According to DFT (PBE), ordered Hf<sub>0.5</sub>Zr<sub>0.5</sub>N (C2/m) has a cell parameter a of 10.70 Å, a lattice constant b of 3.236 Å, a c-axis length of 5.607 Å, a theoretical density of 10.35 g/cm³, a ⟨d<sub>NN</sub>⟩ of 2.270 Å and a β angle of the conventional unit cell of 100.1 degrees.
At the DFT (PBE) level, MnCo2Pd (P4mm) (+1% uniaxial strain along [110]) shows a cell parameter a of 2.760 Å, a c-axis length of 6.787 Å, a theoretical density of 8.970 g/cm³, a ⟨d<sub>NN</sub>⟩ of 2.502 Å, a shortest Pd–neighbor distance in the first coordination shell of 2.675 Å and a longest Pd–X distance (X = first-shell neighbor) of 2.760 Å.
At the DFT (PBEsol) level, ordered CdS<sub>0.5</sub>Se<sub>0.5</sub> (P3m1) shows a cell parameter a of 4.216 Å, a c-axis length of 6.883 Å, a theoretical density of 5.265 g/cm³, a ⟨d<sub>NN</sub>⟩ of 2.555 Å, a shortest Se–neighbor distance in the first coordination shell of 2.613 Å and a longest Se–X distance (X = first-shell neighbor) of 2.642 Å.
At the DFT (PBEsol) level, Al<sub>2</sub>HfO<sub>6</sub>Sr (P4/mmm) (under an applied pressure of 5 GPa) shows a cell parameter a of 3.646 Å, a c-axis length of 7.301 Å, a theoretical density of 7.119 g/cm³, a ⟨d<sub>NN</sub>⟩ of 1.960 Å, a shortest Hf–neighbor distance in the first coordination shell of 2.419 Å and a longest Hf–X distance (X = first-shell neighbor) of 2.578 Å.
At the DFT (PBE) level, As<sub>3</sub>Ga<sub>2</sub>In<sub>4</sub>Sb<sub>3</sub> (P-4m2) (+2% [110] uniaxial strain) shows a cell parameter a of 4.461 Å, a c-axis length of 18.77 Å, a theoretical density of 5.288 g/cm³, a ⟨d<sub>NN</sub>⟩ of 2.676 Å, a shortest Sb–neighbor distance in the first coordination shell of 2.697 Å and a longest Sb–X distance (X = first-shell neighbor) of 2.833 Å.
At the DFT (PBEsol) level, Fe<sub>2</sub>Ni<sub>5</sub>Pt (Pmmm) shows a cell parameter a of 3.567 Å, a lattice constant b of 3.568 Å, a c-axis length of 7.091 Å, a theoretical density of 11.05 g/cm³, a ⟨d<sub>NN</sub>⟩ of 2.477 Å and a shortest Fe–neighbor distance in the first coordination shell of 2.458 Å.
At the DFT (PBE) level, K<sub>2</sub>NbO<sub>6</sub>Ta (P4/mmm) shows a cell parameter a of 4.027 Å, a c-axis length of 8.054 Å, a theoretical density of 5.696 g/cm³ and a ⟨d<sub>NN</sub>⟩ of 2.178 Å.
According to DFT (PBE), Au4PbGeP4 (Amm2) has a cell parameter a of 11.23 Å, a lattice constant b of 3.256 Å, a c-axis length of 11.47 Å, a theoretical density of 9.435 g/cm³ and a ⟨d<sub>NN</sub>⟩ of 2.380 Å.
According to DFT (PBEsol), F<sub>3</sub>HgMg (Pm-3m) has a cell parameter a of 3.991 Å, a theoretical density of 7.364 g/cm³ and a ⟨d<sub>NN</sub>⟩ of 2.161 Å.
In experiments on unstrained Be2Mn (P63/mmc), the density is 4.494 g/cm³ (X-ray density). In experiments on unstrained Be2Mn (hexagonal, P63/mmc), a = 4.239, c = 6.924 Å. At the DFT (PBEsol) level, Be<sub>2</sub>Mn (P6<sub>3</sub>/mmc) (under biaxial strain of -0.8% in the (0001) plane) shows a cell parameter a of 4.093 Å, a c-axis length of 6.741 Å, a theoretical density of 4.955 g/cm³, a ⟨d<sub>NN</sub>⟩ of 2.144 Å, a shortest Mn–neighbor distance in the first coordination shell of 2.390 Å and a longest Mn–X distance (X = first-shell neighbor) of 2.558 Å.
At the DFT (PBE) level, In2Ga2AlSb5 (R3m) (+1.5% biaxial strain in the (0001) plane) shows a cell parameter a of 4.587 Å, a c-axis length of 54.90 Å, a theoretical density of 5.004 g/cm³, a ⟨d<sub>NN</sub>⟩ of 2.749 Å, a shortest Ga–neighbor distance in the first coordination shell of 2.694 Å and a longest Ga–X distance (X = first-shell neighbor) of 2.771 Å.
When La3NbO7 (Cmcm) is measured, a = 11.176, b = 7.639, c = 7.761 Å (polycrystal, X-ray diffraction, on the paper's own axes). At the DFT (PBE) level, La3NbO7 (Cmcm) (+3% biaxial strain in the (001) plane) shows a cell parameter a of 11.54 Å, a lattice constant b of 7.863 Å, a c-axis length of 7.691 Å, a theoretical density of 5.918 g/cm³, a ⟨d<sub>NN</sub>⟩ of 2.193 Å and a shortest La–neighbor distance in the first coordination shell of 2.400 Å.
At the DFT (PBE) level, BrF<sub>5</sub>Li<sub>6</sub> (P2/m) (under an applied pressure of 2 GPa) shows a cell parameter a of 5.976 Å, a lattice constant b of 3.024 Å, a c-axis length of 7.199 Å, a theoretical density of 2.780 g/cm³, a ⟨d<sub>NN</sub>⟩ of 1.999 Å and a shortest Li–neighbor distance in the first coordination shell of 1.849 Å.
At the DFT (PBEsol) level, In<sub>2</sub>N<sub>5</sub>Sc<sub>2</sub>Y (Imm2) (under biaxial strain of +1.6% in the (001) plane) shows a cell parameter a of 3.331 Å, a lattice constant b of 4.722 Å, a c-axis length of 16.06 Å, a theoretical density of 6.289 g/cm³, a ⟨d<sub>NN</sub>⟩ of 2.281 Å and a shortest In–neighbor distance in the first coordination shell of 2.302 Å.
According to DFT (PBE), CoMnS<sub>2</sub>Te<sub>2</sub> (Pm) (under biaxial strain of +3.6% in the (001) plane) (remark: doubtful) has a cell parameter a of 5.248 Å, a lattice constant b of 3.805 Å, a c-axis length of 5.959 Å, a theoretical density of 6.046 g/cm³, a ⟨d<sub>NN</sub>⟩ of 2.399 Å and a shortest S–neighbor distance in the first coordination shell of 2.297 Å.
At the DFT (PBE) level, NbO<sub>9</sub>Sr<sub>3</sub>Ti<sub>2</sub> (P4/mmm) shows a cell parameter a of 3.987 Å, a c-axis length of 11.96 Å, a theoretical density of 5.202 g/cm³, a ⟨d<sub>NN</sub>⟩ of 2.135 Å, a shortest Nb–neighbor distance in the first coordination shell of 1.994 Å and a longest Nb–X distance (X = first-shell neighbor) of 2.001 Å.